First-principles data

Task: estimate the r²SCAN result for Zn3Se2S (space group Cc).
Answer: average volume per atom 22 Å³/atom

Task: estimate the r²SCAN result for Mg2GeO4 (space group Fd-3m).
Answer: average volume per atom 10 Å³/atom
In experiments on it, the volume is 10.01 Å³/atom (diffraction).

Task: estimate the r²SCAN+rVV10 result for intermetallic Ba2AgAl (space group R3m).
Answer: average volume per atom 41 Å³/atom

Task: estimate the r²SCAN+rVV10 result for a disordered solid solution of CdSn0.65Ge0.35As2 (space group I-42d).
Answer: average volume per atom 27 Å³/atom

Task: estimate the r²SCAN+U result for a disordered solid solution of Zn(Cr0.25Fe0.75)2O4 (space group Fd-3m).
Answer: average volume per atom 11 Å³/atom

Q: What does r²SCAN give for a disordered solid solution of YSi0.25Co0.75 (space group Cmcm)?
A: The average volume per atom is 21 Å³/atom.

Q: What does r²SCAN give for K2VO2F3 (space group Pnma)?
A: The average volume per atom is 15 Å³/atom.
As measured, it has a volume of 14.84 Å³/atom (diffraction).

Q: What does r²SCAN+rVV10 give for the molybdenum telluride MoTe2 (space group P63mc)?
A: The average volume per atom is 26 Å³/atom.
Experimentally, MoTe2 (P63/mmc) has a volume of 24.96 Å³/atom (diffraction).

Task: estimate the r²SCAN+rVV10 result for Ti2CBi (space group Pmmn).
Answer: average volume per atom 18 Å³/atom

Task: estimate the r²SCAN result for a random alloy of Nb0.75V0.25 (space group Im-3m).
Answer: average volume per atom 17 Å³/atom

Q: What does r²SCAN+rVV10 give for Ag2CdSnTe4 (space group I-42m)?
A: The average volume per atom is 33 Å³/atom.

Q: What does r²SCAN+rVV10 give for PbVO3Cl (space group Pnma)?
A: The average volume per atom is 16 Å³/atom.